Computed values

rhombohedral FeF3 (R-3c), -1.5% biaxial strain in the (0001) plane by DFT-r2SCAN => net moment 0.00 μB/atom
tetragonal Fe2ZnO4 (I4_1/amd), on the lattice of CdFe2O4 by DFT-PBEsol => net moment 0.00 μB/atom
monoclinic Fe3Mn (C2/m) by PW91 => net moment 0.00 μB/atom
K4CuCrS4 (I222), -1% biaxial strain in the (001) plane by DFT-PBEsol => net moment 0.30 μB/atom
monoclinic Mn6CrBiO12 (Cm) by PBE+U => net moment 1.35 μB/atom
orthorhombic NiCo5HfGe6 (Cmm2), at 15 GPa by DFT-r2SCAN => net moment 0.07 μB/atom
ReTe2, sheet, on the lattice of WTe2 by DFT-PBE => net moment 0.29 μB/atom
orthorhombic AlGaMn6 (Cmmm), +2.4% biaxial strain in the (001) plane by DFT-PBEsol => net moment 0.41 μB/atom
orthorhombic Ni2CoMn (Pmmm) by DFT-PBEsol => net moment 1.49 μB/atom
rutile NiF2 by optB86b-vdW => net moment 0.00 μB/atom
cubic AlMn3C (Pm-3m) by DFT-PBE => net moment 0.74 μB/atom; vs observed: saturation moment per atom = 0.756 μB
orthorhombic CrSb2 (Pnn2) by optB86b-vdW => net moment 0.00 μB/atom; vs observed: CrSb2 (I4/mcm): saturation moment per atom = 0.4 μB (saturation moment)